D024 Pd$_3$Ti (space group P6$_3$/mmc) was studied in HSE06, where its formation energy equals -0.78 eV/atom. Measurements on it find a formation enthalpy of -260 kJ/mol (powder, direct synthesis calorimetry).
Within PBEsol, tetragonal WHf$_2$Si$_2$ (space group P4/mbm) is found to have a bulk modulus of 192 GPa.
Within HSE06, Cr substituting for Mo in wolframite-type MgMoO4 (space group P2/c) (1 in 4) is found to have a lattice constant a of 4.669 Å, a lattice constant b of 5.683 Å, a lattice constant c of 4.819 Å, a mean distance from the doped site to its 4 nearest neighbours of 1.695 Å and a change in volume per atom of -1.799 %.
Within r²SCAN, the (110) tetragonal In$_3$PtY$_4$ surface (space group P4/mmm) (10.0 Å film) is found to have a work function of 3.43 eV.
Within r²SCAN, Cu substituting for Pt in Zr4PtAg (space group P4/mmm) (1 in 4) is found to have a density of states within about 0.4 eV of the Fermi level of 0.626 states/eV per atom.
Within LDA, the (11$\bar{2}$0) trigonal ZrHf$_2$C$_2$N surface (space group P3m1) (6.5 Å film) is found to have a work function of 3.10 eV.
Within PBEsol, neutral Pd$_\text{Ge}$ in hexagonal PdHfGe (space group P6$_3$mc) (36-atom cell) is found to have a density of states within about 0.4 eV of the Fermi level of 0.378 states/eV per atom.
Within HSE06, N$_\text{O}$ (2-fold site) in triclinic H$_8$CdCuO$_4$Cl$_4$ (space group P$\bar{1}$) (1 in 8) is found to have a calculated gap between filled and empty levels of 2.234 eV, a net spin moment of the cell of 1 μB and a largest spin moment on one atom of 0.733 μB.
tetragonal RhFeTa$_4$ (space group P4/mcc) was studied in SevenNet-0 (machine-learned potential), where its shear modulus (Hill average) equals 37.67 GPa, its Young's modulus (Hill average) equals 107.2 GPa, its elastic constant C11 equals 273.0 GPa, its elastic constant C12 equals 213.6 GPa, its elastic constant C13 equals 202.5 GPa and its elastic constant C33 equals 296.7 GPa.
CaYS2 (space group P63/mmc) was studied in SG4 (remark: doubtful: it includes the strain energy of another functional's geometry), where its formation energy equals -2.04 eV/atom.
monoclinic Pd$_7$SnTe$_8$ (space group Cm) (far pair) was studied in HSEsol (remark: doubtful: it includes the strain energy of another functional's geometry), where its interaction energy of the pair (negative for attraction) equals 0.113 eV.
Within PBEsol+U+SOC, PrVO3 (space group Pm-3m) is found to have a net magnetic moment of 0.43 μB/atom.
cubic Mo$_3$Ta (space group Fm$\bar{3}$m) was studied in HSE06, where its calculated band gap equals 0.00 eV.
Within HSE06+D3(BJ), MnCoS2 (space group P-4m2) is found to have a calculated band gap of 0.00 eV.
Within MACE-MPA-0 (machine-learned potential), orthorhombic AlGaPtSc (space group Cmc2$_1$) is found to have a formation energy of -0.93 eV/atom.
Within r²SCAN, monoclinic NiRu$_5$Nb$_4$ (space group C2/m) is found to have a formation energy of -0.26 eV/atom.
Within HSEsol, the (001) monoclinic WNiO$_4$ surface (space group P2$_1$/c) (7.5 Å film) (remark: doubtful: the cell's symmetry or starting geometry may have kept it from a lower structure) is found to have an ionization energy of 7.90 eV.
Within LDA, the (010) orthorhombic BiIn$_2$Au$_3$ surface (space group Cmcm) (11.5 Å film) is found to have a density of states within about 0.2 eV of the Fermi level of 0.396 states/eV per atom.
Within PBEsol, the (100) surface of Pb2Sn2SeTe3 (space group C2/m) (14.5 Å film) is found to have an ionization energy of 4.86 eV.
Cu$_\text{Re}$ in cubic ReSTe (space group F$\bar{4}$3m) (6.25% Cu) was studied in r²SCAN, where its lattice constant a equals 10.18 Å, its mean distance from the doped site to its 3 nearest neighbours equals 2.384 Å and its change in volume per atom equals 1.165 %.
orthorhombic AgInBaSSe$_2$ (space group Cmcm) was studied in rSCAN, where its mean electron effective mass equals 0.14 m_e.
the (100) monoclinic YHOSe surface (space group P2$_1$/m) (5.1 Å film) was studied in HISS, where its ionization energy equals 6.24 eV.
Within TM, Sr$_\text{La}$ in tetragonal CoLaSi$_3$ (space group I4mm) (1 in 5) (remark: doubtful: it includes the strain energy of another functional's geometry) is found to have a substitution energy of 1.38 eV.
Within r²SCAN, the (11$\bar{2}$0) hexagonal Co$_7$Fe surface (space group P$\bar{6}$m2) (3.7 Å film) is found to have a work function of 4.35 eV.